* ZrW2O8 (space group P213): vdW-DF3-opt2 isotropic shear modulus 30.0 GPa, isotropic Young's modulus 81.4 GPa, isotropic Poisson's ratio 0.357, elastic constant C11 146 GPa, elastic constant C12 69.2 GPa, elastic constant C13 69.2 GPa; vs lab value: C11 161.8 GPa (0 K, resonant ultrasound), C12 75.5 GPa (0 K, resonant ultrasound)
* rutile NiF2 (space group P42/mnm): BLYP bulk modulus 102 GPa; vs lab value: bulk modulus 119.7 GPa (single crystal, Voigt-Reuss-Hill average of measured single-crystal constants)
* orthorhombic Sb2Se3, on the r2SCAN+rVV10 structure: HISS calculated least direct gap 1.65 eV; vs lab value: smallest direct gap 1.17 eV (orthorhombic, 298 K)
* Y-123 (Ba2YCu3O7): rVV10 isotropic shear modulus 55.5 GPa, isotropic Young's modulus 144 GPa, isotropic Poisson's ratio 0.297, elastic constant C11 211 GPa, elastic constant C12 120 GPa, elastic constant C13 66.6 GPa; vs lab value: shear modulus 38.5 GPa (291 K, bulk YBCO with microcracks), Young's modulus 182 GPa (orthorhombic, 300 K, self-flux grown, AFM force spectroscopy), Poisson's ratio 0.21 (ceramic, oxygen content 7-x)